WC run on rutile titanium dioxide (space group P42/mnm) finished: atomic volume = 10.4 Å³ per atom; vs expt.: volume = 10.38 Å³/atom (diffraction)
MACE-MPA-0 (machine-learned potential) run on tetragonal intermetallic Mn2Au3Ni3 (space group P-4m2) finished: atomic volume = 14.4 Å³ per atom
r²SCAN run on tetragonal intermetallic SrAl4 (space group I4/mmm) finished: atomic volume = 22.2 Å³ per atom
rigid-ion Morse (force field) run on quartz (silica) (space group P3221), pressure: 6 GPa finished: atomic volume = 11.3 Å³ per atom; vs expt.: SiO2 (P3221) at ambient pressure: volume = 12.56 Å³/atom (diffraction)
r²SCAN run on trigonal HgMgSe2 (mercury magnesium selenide) (space group P3m1), ordering with P3m1 symmetry, 25% of pairs unlike finished: atomic volume = 27.9 Å³ per atom
GFN1-xTB (tight binding) run on monoclinic In3GaN4 (indium gallium nitride) (space group Cm) finished: atomic volume = 16.1 Å³ per atom
GGA-PBEsol run on trigonal MgCd2S3 (magnesium cadmium sulfide) (space group P3m1) finished: atomic volume = 24.0 Å³ per atom
optB88-vdW run on monoclinic Ge4SSe2Te (space group Pm) finished: atomic volume = 26.0 Å³ per atom
GGA-PBEsol run on tetragonal SrPbZr2O6 (strontium lead zirconium oxide) (space group I-42m), biaxially strained by -1.5% in the (001) plane finished: atomic volume = 13.5 Å³ per atom
PET-MAD-S 1.6 (machine-learned potential) run on rhombohedral PdCoOS (space group R3m) finished: atomic volume = 12.6 Å³ per atom
GGA-PBE run on tetragonal LiCuH2 (lithium copper hydride) (space group P4/mmm) finished: atomic volume = 7.3 Å³ per atom
PET-OMAD-S+D3(BJ) (machine-learned potential) run on tetragonal Cu2InGaSe4 (copper indium gallium selenide) (space group I-4), biaxially strained by +0.75% in the (110) plane finished: atomic volume = 22.2 Å³ per atom
PBE+D3(BJ) run on chalcopyrite CuTlSe2, biaxially strained by +0.75% in the (001) plane finished: atomic volume = 26.1 Å³ per atom; vs expt.: unstrained CuTlSe2 (I-42d): volume = 24.81 Å³/atom (diffraction)
PET-MAD-S 1.6 (machine-learned potential) run on orthorhombic Hg4SSeTe2 (space group Pmm2) finished: atomic volume = 25.6 Å³ per atom
GGA-PBE run on Pd (palladium) finished: atomic volume = 15.3 Å³ per atom; vs expt.: volume = 14.71 Å³/atom (diffraction)
optB88-vdW run on cubic MnCoAlSi (manganese cobalt aluminum silicide) (space group F-43m), +0.75% axial strain in the [111] direction finished: atomic volume = 11.2 Å³ per atom
GGA-PBEsol run on trigonal Sb2GaN3 (space group P3m1) finished: atomic volume = 16.8 Å³ per atom
GGA-PBE run on InLiO (space group P4/mmm) finished: atomic volume = 14.0 Å³ per atom
GGA-PBE run on V6Al16Pb7 (space group Fm-3m) finished: atomic volume = 22.1 Å³ per atom
PET-OMAD-S (machine-learned potential) run on tetragonal NaZn4As3 (sodium zinc arsenide) (space group P4/mmm) finished: atomic volume = 19.9 Å³ per atom; vs expt.: NaZn4As3 (R-3m): volume = 20.61 Å³/atom (200 K, diffraction)
PET-OMAD-S (machine-learned potential) run on trigonal ScBAl2N4 (space group P3m1) finished: atomic volume = 10.3 Å³ per atom
GGA-PBE run on NbGe (space group Fm-3m) finished: atomic volume = 18.2 Å³ per atom
r²SCAN run on tetragonal Ba2PbWO6 (barium lead tungsten oxide) (space group I4/m) finished: atomic volume = 16.2 Å³ per atom
CHGNet 0.3.0 (machine-learned potential) run on PdCoOSe (space group R3m), -0.75% uniaxial strain along [0001] finished: atomic volume = 14.8 Å³ per atom
WC run on c-boron nitride, pressure: 3 GPa finished: atomic volume = 5.8 Å³ per atom; vs expt.: BN (F-43m) at ambient pressure: volume = 5.91 Å³/atom (diffraction)
MACE-MPA-0 (machine-learned potential) run on Ti3C2Si MAX phase, biaxially strained by +2.4% in the (0001) plane finished: atomic volume = 12.4 Å³ per atom; vs expt.: unstrained Ti3C2Si (P63/mmc): volume = 11.96 Å³/atom (diffraction)
rVV10 run on monoclinic InAlNSb (space group Cm) finished: atomic volume = 21.2 Å³ per atom
GGA-PBEsol run on tetragonal CuBiO2 (copper bismuth oxide) (space group P4mm) finished: atomic volume = 13.9 Å³ per atom
GGA-PBEsol run on monoclinic La4Y2O9 (lanthanum yttrium oxide) (space group C2/m), biaxially strained by -1.5% in the (001) plane finished: atomic volume = 14.7 Å³ per atom
PET-OMat-S (machine-learned potential) run on monoclinic InAlSb2 (indium aluminum antimonide) (space group Cm) finished: atomic volume = 26.1 Å³ per atom
GGA-PBEsol run on orthorhombic intermetallic Mn2AuAl (space group Pmmm), biaxially strained by -1.5% in the (001) plane finished: atomic volume = 13.8 Å³ per atom
GGA-PBE run on orthorhombic intermetallic Fe2MnNi5 (space group Pmmm) finished: atomic volume = 11.5 Å³ per atom